DFT results

A15 niobium-tin
functional: PET-MAD-S 1.6 (machine-learned potential)
volume: 18.8 Å³ per atom
experiment: volume = 18.42 Å³/atom (diffraction)

xenon in Fm$\bar{3}$m, at a pressure of 4.5 GPa
functional: HSE06+D3
lattice constant a: 5.516 Å
density: 5.197 g/cm³
mean distance to the nearest neighbour: 3.900 Å
mean distance from the Xe site to its 12 nearest neighbours: 3.900 Å
experiment: Xe (ccp, Fm-3m) at ambient pressure: density = 3.66 g/cm³ (58 K)